r2SCAN predicts that a (001) slab of La<sub>2</sub>InO<sub>2</sub> in I4/mmm, #139 (remark: on (001), C next to La, H to In and La) has an energy barrier for CH<sub>4</sub> dissociation from the molecularly adsorbed state (r²SCAN) of 1.10 eV, an E<sub>a</sub>(CH<sub>4</sub>(g) dissociative adsorption, r2SCAN) of 0.862 eV and an energy of the CH<sub>4</sub> dissociation transition state with the r2SCAN functional of 0.86 eV. r²SCAN+U gives Cu<sub>3</sub>Mo<sub>2</sub>O<sub>8</sub>(OH)<sub>2</sub> in P-1, #2 a volume per atom of 12.2 A^3/atom. When Cu3Mo2O8(OH)2 (P-1) is measured, the volume is 12.19 Å³/atom (296 K, diffraction). r²SCAN+rVV10 predicts that Ca<sub>3</sub>Au<sub>4</sub> in R-3, #148 has a net magnetization of 0.00 μB/atom. r2SCAN predicts that LuAlO3 in Pnma has a r2SCAN electronic dielectric constant of 3.83.